With r2SCAN+U, we obtain for double perovskite Y₂CoMnO₆ a site moments (Co) of 2.54 μB and a site moments (Mn) of 2.73 μB.
With r²SCAN, we obtain for Y4Cu2S [C2/m] (remark: metallic, and in good metals electrons carry most of the heat) a bulk over shear modulus of 2.34, a longitudinal sound speed of 4.59 km/s, a transverse sound speed of 2.39 km/s, a mean sound speed of 2.68 km/s, a Debye temperature of 277 K and a minimum lattice thermal conductivity of 0.63 W/(m K).
Calculations on Li₂ZnSe₂ [P3m1] with r2SCAN+rVV10 yield a mean Bader basin volume (Li) of 3.7 Å³, a mean Bader basin volume (Zn) of 14.8 Å³ and a mean Bader basin volume (Se) of 35.8 Å³.
Calculations on LaRhZn [C2/m] with r²SCAN yield a width of hyperbolic range of 0.00 eV and a mean interband ε2 from 800 to 2500 nm of 29.
Calculations on Y₂MgSn [P4/mmm] with r²SCAN (remark: metallic, and in good metals electrons carry most of the heat) yield a bulk over shear modulus of 1.84, a longitudinal sound speed of 4.37 km/s, a transverse sound speed of 2.45 km/s, a mean sound speed of 2.73 km/s, a Debye temperature of 273 K and a minimum lattice thermal conductivity of 0.58 W/(m K).
Calculations on Ba₃GeSe₄ [Pm] with r2SCAN+rVV10 yield a distance to the next valence band of 0.06 eV.
Calculations on MgZnNi4O8 [C2/m] with r2SCAN+U shifted to the HSE06 gap yield a refractive index at 589 nm (at 11° from c) of 2.39, a refractive index at 589 nm (at 25° from a) of 2.57 and a refractive index at 589 nm (along b) of 2.76.
Calculations on RbAu(IO₃)₄ [C2] with r²SCAN yield an energy above hull of 0.0 meV/atom, a cohesive energy of 2.86 eV/atom, a density of 5.42 g/cm³ and a formation energy with spin-orbit coupling of -0.449 eV/atom.
As measured, LiMnO2 (I41/amd) has a formation enthalpy of -836.3 kJ/mol, or -2.167 eV per atom. With r2SCAN+U, we obtain for t-lithium manganese dioxide an energy of formation of -2.16 eV per atom.
With r2SCAN shifted to the HSE06 gap, we obtain for RaPb(BO₃)₂ [R-3] a refractive index at 589 nm (across c) of 1.93 and a refractive index at 589 nm (along c) of 1.81.
With r2SCAN+rVV10, we obtain for K₃Cu₂PuCl₉ [C2/m] an energy of formation of -1.81 eV per atom.
Calculations on Y₂N [P-3m1] with r2SCAN+rVV10 yield a mean Bader charge (Y) of 1.13 e and a mean Bader charge (N) of -2.07 e.